DFT results

r2SCAN gives Li$_3$As (lithium arsenide) in Immm, no. 71 an average ε$_∞$ of 7.458 and a direction-averaged n(0) of 2.731. Experimentally, Li3As (P63/mmc) has a refractive index of 2.28 (at 589 nm, only one index listed).

PBEsol predicts that AlNbO4 in P2 has an average ε$_∞$ of 2.884 and a direction-averaged n(0) of 1.698.

PBEsol gives Mg$_4$As$_7$P in P1, no. 1 an average ε$_∞$ of 9.158 and a direction-averaged n(0) of 3.026.

LDA gives Tl$_2$ZrBr$_6$ in R$\bar{3}$, no. 148 an average ε$_∞$ of 5.001 and a direction-averaged n(0) of 2.236.

LDA gives SnZrO3 in R-3 an average ε$_∞$ of 4.993, a direction-averaged n(0) of 2.234 and a signed birefringence (n$_ε$ − n$_ω$) of -0.185.

PBEsol gives Ca10N4SeS3 in P1 an average ε$_∞$ of 5.839 and a direction-averaged n(0) of 2.416.

LDA predicts that AuAsO$_4$ in I$\bar{4}$, no. 82 has an average ε$_∞$ of 4.959, a direction-averaged n(0) of 2.227 and a signed birefringence (n$_ε$ − n$_ω$) of -0.547.

PBEsol gives Cs2K4I5Br in Amm2 an average ε$_∞$ of 2.858 and a direction-averaged n(0) of 1.691.

PBEsol gives Ga$_6$AsN$_5$ in P31m, no. 157 (remark: doubtful) an average ε$_∞$ of 7.703 and a direction-averaged n(0) of 2.776.

PBEsol gives RbAlSe$_2$ in C2/c, no. 15 an average ε$_∞$ of 4.128, a strong-absorption onset (α = 10 μm⁻¹) of 3.701 eV, a reflectivity at 589 nm of 16.16 %, a n(589 nm) of 2.345, an Im(ñ) at 589 nm of 0.000 and a n(193 nm) of 2.122.

r2SCAN gives Li$_9$SbAs$_2$ in Immm, no. 71 an average ε$_∞$ of 7.928 and a direction-averaged n(0) of 2.816.

PBEsol gives Ba$_3$CaAu$_2$O$_4$Cl$_2$ in Pm, no. 6 an average ε$_∞$ of 3.913 and a direction-averaged n(0) of 1.978.

PBEsol gives Cs$_2$Ga$_2$P$_2$O in C2/m, no. 12 (remark: doubtful) an average ε$_∞$ of 6.540 and a direction-averaged n(0) of 2.557.

LDA gives CsAgPbF$_6$ in P312, no. 149 (remark: doubtful) an average ε$_∞$ of 2.336 and a direction-averaged n(0) of 1.528.

PBEsol gives RbCdInBr$_6$ in P312, no. 149 an average ε$_∞$ of 3.295 and a direction-averaged n(0) of 1.815.

PBEsol gives AgAlSTe in Cc, no. 9 (remark: doubtful) an average ε$_∞$ of 7.763 and a direction-averaged n(0) of 2.786.

PBEsol predicts that MgAs$_2$ in Pna2$_1$, no. 33 has an average ε$_∞$ of 9.402 and a direction-averaged n(0) of 3.066.

SG4 gives Mg$_3$CdZn$_2$Te$_6$ in Cm, no. 8 an average ε$_∞$ of 7.186 and a direction-averaged n(0) of 2.681.

PBEsol gives SrCaAuO$_2$Cl in P2/m, no. 10 an average ε$_∞$ of 4.031 and a direction-averaged n(0) of 2.008.

PBEsol gives wolframite-type gallium tantalate an average ε$_∞$ of 5.076 and a direction-averaged n(0) of 2.253.

PBEsol predicts that Cs2PdSe2 in Pbam has an average ε$_∞$ of 6.696 and a direction-averaged n(0) of 2.588.

LDA predicts that Sn$_2$HfSiO$_6$ in R3, no. 146 has an average ε$_∞$ of 4.641, a direction-averaged n(0) of 2.154 and a signed birefringence (n$_ε$ − n$_ω$) of -0.082.

PBEsol gives SrPbSn2O6 in I-42m an average ε$_∞$ of 5.371 and a direction-averaged n(0) of 2.317.

PBEsol predicts that Cd4SeS3 in P-43m (remark: doubtful) has an average ε$_∞$ of 7.256 and a direction-averaged n(0) of 2.694. When CdSe0.25S0.75 (alloy, P63mc) is measured, the refractive index is 2.32 (film, transmission).

r²SCAN+D3(BJ) gives RbVN$_2$ in Fd$\bar{3}$m, no. 227 (remark: doubtful) an average ε$_∞$ of 12.30 and a direction-averaged n(0) of 3.507.

LDA gives YAlCO in P6$_3$mc, no. 186 an average ε$_∞$ of 7.593, a direction-averaged n(0) of 2.756 and a signed birefringence (n$_ε$ − n$_ω$) of -0.388.

PBEsol predicts that CsRbV$_2$N$_4$ in F$\bar{4}$3m, no. 216 (remark: doubtful) has an average ε$_∞$ of 18.77 and a direction-averaged n(0) of 4.332.

HLE16 predicts that Sn3SiGe2N8 in Cm (remark: doubtful) has an average ε$_∞$ of 6.603 and a direction-averaged n(0) of 2.570.

r²SCAN+D4 predicts that Zn4STe3 in Cm has an average ε$_∞$ of 7.360 and a direction-averaged n(0) of 2.713.

PBEsol predicts that Cs$_2$K$_2$Mg$_4$SbAs$_3$ in I4mm, no. 107 (remark: doubtful) has an average ε$_∞$ of 7.387 and a direction-averaged n(0) of 2.718.

PBEsol gives CaCd2TeO6 in R3 an average ε$_∞$ of 4.331 and a direction-averaged n(0) of 2.081.

PBEsol gives MgAg$_2$SiSe$_4$ in I$\bar{4}$2m, no. 121 (remark: doubtful) an average ε$_∞$ of 7.695 and a direction-averaged n(0) of 2.774.